Calculated properties

Hf3RhPd2Al3, (10-10) film, about 12 Å thick (on the ordered crystal's own axes), with Li for the outermost Pd by HSE06 => calculated electronic band gap 0.0 eV
CaCo₄In₆ [#121] by HSE06 => calculated electronic band gap 0.0 eV
TeSe (010) surface [#19], 9.9 Å thin film by LDA => calculated electronic band gap 0.0 eV; vs measured: bulk Se0.5Te0.5 (alloy, P3121): optical gap = 0.75 eV (approximate, nominal composition, optical absorption)
Cs₂NiCl₅ [#107] by r2SCAN+rVV10 => calculated electronic band gap 0.8 eV
Nb₃Mo₂CrC₂N₄ [#8] by r2SCAN => calculated electronic band gap 0.0 eV
RbCaF₃ (101) surface [#127], 14.5 Å thin film by HISS => calculated electronic band gap 8.4 eV; vs measured: bulk RbCaF3 (Pm-3m): band gap = 10.9 eV
half-Heusler ZrNiGe [F-43m] by r2SCAN-L => calculated electronic band gap 0.7 eV
ordered Y₂Sn₀.₅Si₀.₅S [#119] by PBEsol => calculated electronic band gap 0.0 eV